First-principles data

* ZrSi₂C₃ (Imm2, no. 44), uniaxially strained by +1.5% along [010]: PBEsol (remark: without LO-TO splitting) highest phonon wavenumber at q = 0 (without LO–TO splitting) 790 cm⁻¹
* CaPd₃Ge (P4mm, no. 99): PBEsol (remark: without LO-TO splitting) highest phonon wavenumber at q = 0 (without LO–TO splitting) 284 cm⁻¹
* ZnTe (P6₄22, no. 181), uniaxially strained by +2.25% along [0001]: WC (remark: without LO-TO splitting) highest phonon wavenumber at q = 0 (without LO–TO splitting) 195 cm⁻¹ [experiment: unstrained ZnTe (zinc blende, F-43m): highest zone-centre phonon = 177 cm⁻¹ (single crystal, 300 K, off-resonance Raman)]
* CuBC₄N₄ (P4̄3m, no. 215): PBEsol (remark: without LO-TO splitting) highest phonon wavenumber at q = 0 (without LO–TO splitting) 2266 cm⁻¹